Rb6AlSb3 (space group P21/m), Si substituting for Al, 1 in 4 by HSE06 hybrid DFT → calculated largest eigenvalue gap in the neighborhood of the Fermi level 0.514 eV, maximum local spin moment 0.023 Bohr magnetons
NaRhS2 (space group P-3m1), (11-20) surface, 3.6 Å film by rSCAN (remark: doubtful: it includes the strain energy of another functional's geometry) → surface formation energy 0.84 J m⁻²
Ni2Zr2Ge3 (space group Cmcm), (010) surface, 8.5 Å film by HISS → density of states within about 0.2 eV of the Fermi energy 0.342 states/eV per atom
W2N (space group P63/mmc) by r2SCAN meta-GGA → density of states within about 0.4 eV of the Fermi energy 0.505 states/eV per atom
Y4RuPt3 (space group P4/mmm), (110) surface, 12.1 Å film by r2SCAN+SOC → density of states within about 0.2 eV of the Fermi energy 0.590 states/eV per atom
TaMo3C2N2 (space group P-6m2), Cl substituting for C, 1 in 8 by SCAN+rVV10 (remark: doubtful: it includes the strain energy of another functional's geometry) → substitution energy 1.88 eV
intermetallic TiTa2Ru4Al (space group P4/mmm), (110) facet, 6.6 Å thick by HSEsol → density of states within about 0.2 eV of the Fermi energy 0.486 states/eV per atom
intermetallic Mg7In (space group Fm-3m), neutral Mg vacancy (V_Mg) (next to 12 Mg), Mg-rich environment, 64 atoms per supercell by r2SCAN+D3(BJ)-ATM (remark: doubtful) → defect formation energy 1.22 eV
MgNiH3 (space group Pm-3m) by r2SCAN meta-GGA → density of states within about 0.4 eV of the Fermi energy 0.120 states/eV per atom
Ca4Pt2Pd (space group R-3m) by DFT-LDA (remark: doubtful: it includes the strain energy of another functional's geometry) → enthalpy of formation -0.75 eV atom⁻¹
Ta5TiC5Si (space group Cm), substitutional O impurity at the C site (O_C) (site 4 of 5), doped with 6.67% oxygen by r2SCAN meta-GGA → unit-cell parameter a 10.39 Å, lattice constant b 3.102 Å, lattice parameter c 10.09 Å, mean distance between the dopant and its 5 nearest neighbours 2.219 Å, per-atom volume change ΔV/V_0 -1.066 %
Zr2O (space group P42/mnm), (001) surface, 9.8 Å film by DFT (PBEsol) → calculated bandgap 0.00 eV
intermetallic Pt4Pd4Bi (space group I4/mmm), (100) facet, 4.2 Å thick by r2SCAN+SOC → density of states within about 0.2 eV of the Fermi energy 1.293 states/eV per atom
hafnium titanium nitride Hf4Ti3N7 (space group R3m), substitutional C impurity at the N site (C_N) (site 5 of 7), doped with 14.3% carbon by DFT (PBEsol) → density of states within about 0.4 eV of the Fermi energy 0.327 states/eV per atom
Zr2TaC2N (space group P3m1), (11-20) facet, 6.5 Å thick by DFT (PBEsol) → density of states within about 0.2 eV of the Fermi energy 0.432 states/eV per atom
barium tin germanide BaSn2Ge2 (space group I4/mmm), substitutional Sr impurity at the Ba site (Sr_Ba), 1 in every 5 substituted by rev-vdW-DF2 (remark: doubtful: it includes the strain energy of another functional's geometry) → substitution energy 0.53 eV
CaPb2O2Cl2 (space group C2/m), nanosheet, 1-layer-thick film by vdW-DF2 → ionization potential 6.14 eV
cadmium antimonide CdSb2 (space group P-3m1) by sX-LDA → density of states within about 0.2 eV of the Fermi energy 0.387 states/eV per atom
Mg10Ag12CdPb (space group C2/m) by r2SCAN meta-GGA → average volume per atom 18.5 Å3/atom
Sc6BSe5 (space group C2/m), substitutional S impurity at the Se site (S_Se) (site 3 of 3), 1 in every 15 substituted by r2SCAN meta-GGA → unit-cell parameter a 6.611 Å, lattice constant b 11.42 Å, lattice parameter c 6.572 Å, mean distance between the dopant and its 6 nearest neighbours 2.738 Å, per-atom volume change ΔV/V_0 -0.684 %
Ag2HPO4 (space group P3_112), substitutional Pb impurity at the Ag site (Pb_Ag) (5-fold site), 1 in every 6 substituted by r2SCAN meta-GGA → substitution energy -0.68 eV
cobalt selenide Co2Se3, slab cut parallel to the (0001) plane, thickness ≈ 10 Å, Mn substituted for the outermost Co by DFT (PBEsol) (remark: doubtful: the cells may differ in a second way, such as a distortion that only some of them made, so their differences needn't come from the stated change) → electron work function 5.09 eV
intermetallic MnNi3Ga (space group C2/c) by r2SCAN meta-GGA (remark: doubtful) → bulk modulus K 170 GPa
intermetallic Pd3AuCu (space group C2/c), (001) facet, 4.5 Å thick by BLYP → density of states within about 0.2 eV of the Fermi energy 1.514 states/eV per atom
intermetallic Nb4VMn5 (space group P4/mmm), (110) facet, 4.2 Å thick by r2SCAN meta-GGA (remark: doubtful) → surface formation energy 2.08 J m⁻²
intermetallic ZrCo4Au (space group F-43m), neutral Zr vacancy (V_Zr), 24-atom simulation cell by WC → density of states within about 0.4 eV of the Fermi energy 1.306 states/eV per atom, spin polarisation near the Fermi level -71.41 %, net magnetic moment of the simulation cell (spin only) 22.74 Bohr magnetons, maximum local spin moment 1.537 Bohr magnetons
RuSi4P4 (space group P1), substitutional As impurity at the P site (As_P) (site 4 of 4), 1 in every 24 substituted by r2SCAN+SOC (remark: doubtful: it includes the strain energy of another functional's geometry) → substitution energy 0.51 eV
full-Heusler MnCo2Si by r2SCAN meta-GGA → density of states within about 0.4 eV of the Fermi energy 0.290 states/eV per atom, spin polarisation near the Fermi level 89.41 %, maximum local spin moment 3.155 Bohr magnetons [expt.: ordered moment = 3.6 μB (L21, for Mn)]
FeAlF6 (space group P-31c), neutral Al-on-Fe antisite, 48-atom cell, from the pure elements by r2SCAN+rVV10 (remark: doubtful: it includes the strain energy of another functional's geometry) → defect formation energy -4.79 eV
CaZn (space group R-3m), (11-20) surface, 8.7 Å film by DFT (PBEsol) → calculated bandgap 0.00 eV
wolframite-type MgMoO4 (space group P2/c), (010) facet, 5.7 Å thick by HSE06 hybrid DFT → calculated minimum direct band gap 4.770 eV [expt.: MgMoO4 (C2/m): optical gap = 4.97 eV (the energy at which the edge's Urbach tails converge, from 100 to 500 K, by optical absorption, on a single crystal)]
ilmenite-type ZnTiO3 (space group R-3), Mo substituting for Ti, 1 in 8 by vdW-DF-cx (remark: doubtful: it includes the strain energy of another functional's geometry) → substitution energy 5.00 eV